At the HSE06@PBE level, cadmium zinc selenide (CdZn2Se3) [Cm] (atomic ordering with Imm2 symmetry) shows a calculated band gap of 1.70 eV.
According to LDA (VWN), rhenium telluride (ReTe2) [Pa-3] (remark: doubtful) has a DOS within ~0.4 eV of EF of 1.020 states/eV per atom.
At the r2SCAN level, GeMn2Si [P2_1] shows a net magnetization of 1.03 μB/atom. Experiment gives MnSi0.5Ge0.5 (alloy, B20 cubic chiral, P213) a saturation moment per atom of 0.5 μB (high-field magnetization).
At the PBEsol level, cadmium telluride (CdTe) (under biaxial strain of -0.75% in the (001) plane) (remark: without LO-TO splitting) shows a maximum zone-center phonon frequency (no LO-TO splitting) of 145 cm^-1. In the lab, unstrained CdTe (F-43m) shows a highest zone-centre phonon of 141 cm⁻¹ (Raman scattering).
According to WC, a sheet of ScSnSbSe4 has a calculated min. direct gap of 0.828 eV.
According to rVV10, tungsten molybdenum telluride (WMoTe4) [P-6m2] (under uniaxial strain of +1.6% in the [1-100] direction) has a lowest ω_opt(Γ) (< 0 if imaginary) of 21.57 cm^-1.
At the GFN1-xTB (tight binding) level, gallium aluminum arsenide (Ga2AlAs3) [P3m1] (under uniaxial strain of +2% in the [11-20] direction) shows a strain energy per atom of 2.005 meV atom⁻¹ and an axial stress under uniaxial loading (tensile positive) of 1.382 GPa.
According to HSEsol, SiSn [Imm2] (-1.2% biaxial strain in the (001) plane) has a calculated band gap of 0.30 eV.
According to PBEsol, barium calcium gallium oxide (BaCaGa4O8) [Imm2] has an atomic volume of 13.8 A^3/atom. In experiments on it, the volume is 14.01 Å³/atom (293 K, diffraction).
According to PET-MAD-S 1.6 (machine-learned potential), C5NbSi4 [P3m1] (remark: doubtful: the cell is unstable against strain in DFT) has a VRH shear modulus G of 127.7 GPa, an E_VRH of 317.2 GPa, a stiffness matrix element C11 of 418.5 GPa, a stiffness matrix element C12 of 93.11 GPa, a stiffness matrix element C13 of 89.16 GPa and a stiffness matrix element C33 of 470.4 GPa.
At the mBJ level, SrPbHf2O6 [P4/mmm] shows a calculated min. direct gap of 4.315 eV.
At the PBEsol level, BiSi2TaO8 [I-4m2] (remark: doubtful: it includes the strain energy of another functional's geometry) shows a formation energy of -2.39 eV/atom.